Within PET-MAD-S 1.6 (machine-learned potential), Ca2SrTi3O9 (space group No. 65) (4 GPa) is found to have a volume per atom of 11.3 Å³/atom. Within DFT (LDA), ZrPCl (space group No. 115) is found to have a volume per atom of 20.3 Å³/atom. AgCu2Al3 (space group No. 10) was studied in DFT-r2SCAN, where its volume per atom equals 14.3 Å³/atom. Within DFT-PBEsol, ZnCdSeTe (space group No. 156) (-1% (11-20) biaxial strain) is found to have a volume per atom of 27.8 Å³/atom. NaMnF4 (space group No. 14) (FM ordering) was studied in DFT-PBE, where its volume per atom equals 13.7 Å³/atom. Experimentally, NaMnF4 (P21/c) has a volume of 12.81 Å³/atom (diffraction). Within DFT-PBEsol, Ti2NbWCo8 (space group No. 25) (+2% (010) biaxial strain) is found to have a volume per atom of 12.1 Å³/atom. Within GFN1-xTB (tight binding), AlB7N8 (space group No. 44) (remark: doubtful: it relaxed to a cell whose proportions differ from the given one's by over 8%) is found to have a volume per atom of 10.6 Å³/atom. Within DFT (LDA), 8H-ZnS (space group P63mc) is found to have a volume per atom of 19.0 Å³/atom. As measured, ZnS (P63mc) has a volume of 19.71 Å³/atom (8-layer polytype, diffraction). SrMnSb2 (space group I-4m2) (at 8 GPa) was studied in DFT-PBEsol, where its volume per atom equals 22.9 Å³/atom. Within MACE-MPA-0 (machine-learned potential), ZnSnSi2O7 (space group C2) is found to have a volume per atom of 11.7 Å³/atom. Ni4Bi3Sb (space group P-3m1) (P-3m1 order with 50% unlike pairs) was studied in DFT-PBEsol, where its volume per atom equals 18.4 Å³/atom. Within EAM (force field), Fe2PtNi (space group No. 65) (uniaxial strain ∥ [001]: -1%) is found to have a volume per atom of 11.8 Å³/atom. Li2SrSnS4 (space group No. 121) was studied in DFT-r2SCAN, where its volume per atom equals 22.4 Å³/atom. Experiment gives Li2SrSnS4 (I-42m) a volume of 21.94 Å³/atom (296 K, diffraction). BaSrTi2O6 (space group No. 38) (+3% (001) biaxial strain) was studied in rigid-ion Morse (force field) (remark: doubtful), where its volume per atom equals 12.8 Å³/atom. Within GFN1-xTB (tight binding), Ti5SnN6 (space group No. 12) (+3% (001) biaxial strain) is found to have a volume per atom of 9.2 Å³/atom. Mg2PBr (space group No. 160) was studied in DFT-PBE, where its volume per atom equals 28.4 Å³/atom. Within DFT-PBEsol, In4Al2P3Sb3 (space group No. 156) is found to have a volume per atom of 28.1 Å³/atom. LaYScBiO6 (space group No. 6) was studied in MACE-MPA-0 (machine-learned potential), where its volume per atom equals 15.8 Å³/atom. Within DFT-r2SCAN, alpha-quartz SiO2 is found to have a volume per atom of 12.6 Å³/atom. In the lab, it shows a volume of 12.56 Å³/atom (diffraction). Within DFT-r2SCAN, ordered In0.5Al0.5N (space group No. 156) is found to have a volume per atom of 12.9 Å³/atom. body-centered tetragonal In was studied in PBE+D3, where its volume per atom equals 26.3 Å³/atom. Measurements on it find a volume of 25.49 Å³/atom (diffraction). Ta6NbC7 (space group R-3m) (+1% biaxial strain in the (0001) plane) was studied in PET-MAD-S 1.6 (machine-learned potential), where its volume per atom equals 11.2 Å³/atom. Hg2ZnTe3 (space group No. 44) (+1.5% (010) biaxial strain) was studied in Stillinger-Weber (force field), where its volume per atom equals 32.3 Å³/atom. Within DFT-PBEsol, CdSiCTe (space group No. 156) is found to have a volume per atom of 21.8 Å³/atom. Within DFT-PBE, MoP (space group P63/mmc) is found to have a volume per atom of 14.6 Å³/atom. Measurements on MoP (P-6m2) find a volume of 14.35 Å³/atom (diffraction). Within DFT-PBEsol, ilmenite MgTiO3 is found to have a volume per atom of 10.2 Å³/atom. Experiment gives it a volume of 10.25 Å³/atom (diffraction). Within DFT-r2SCAN, SrCeO3 (space group No. 156) (+0.8% (0001) biaxial strain) is found to have a volume per atom of 15.5 Å³/atom. Within DFT-PBE, NbW4 (space group No. 166) is found to have a volume per atom of 16.4 Å³/atom. Ti2Si (space group No. 166) was studied in rev-vdW-DF2, where its volume per atom equals 17.3 Å³/atom. Within PET-OMat-S (machine-learned potential), CSiO4 (space group No. 109) (uniaxial strain ∥ [110]: +2.4%) is found to have a volume per atom of 9.9 Å³/atom. Pb3HfNb2O9 (space group No. 65) (+1.2% (001) biaxial strain) was studied in DFT-PBE, where its volume per atom equals 14.2 Å³/atom. NaZn2Al2 (space group No. 139) was studied in PET-OMAD-S (machine-learned potential), where its volume per atom equals 19.0 Å³/atom.